First-principles data

Calculations on Sr2H3I [P-3m1] with HSE06 hybrid DFT yield a computed band gap of 3.0 eV. Calculations on SrMgSi [Pnma, #62] with r2SCAN+rVV10 yield a computed band gap of 0.2 eV. Calculations on K₂LiWSb₃O₁₂ [P312, #149] with HSE06 hybrid DFT yield a computed band gap of 3.2 eV. With HSE06 hybrid DFT, we obtain for PbHfO3 [Ima2] a computed band gap of 3.9 eV. As measured, PbHfO3 (perovskite, Pbam) has a band gap of 3.4 eV (optical measurement). With r2SCAN meta-GGA, we obtain for Li₂Pt₂H₃ [Pmmm, #47] a computed band gap of 0.0 eV. Calculations on Ti₂SbTe [P-6m2, #187] with DFT (PBEsol) yield a computed band gap of 0.0 eV. With r2SCAN meta-GGA, we obtain for OsSbS [P2₁/c, #14] a computed band gap of 1.3 eV. When it is measured, the band gap is 1.2 eV (powder, 300 K, handbook value). Calculations on Rb₂SrCd₂O₄ [C2/m, #12] with r2SCAN meta-GGA yield a computed band gap of 1.8 eV. Calculations on LiVN₂ [I-42d, #122] with HSE06 hybrid DFT yield a computed band gap of 2.3 eV.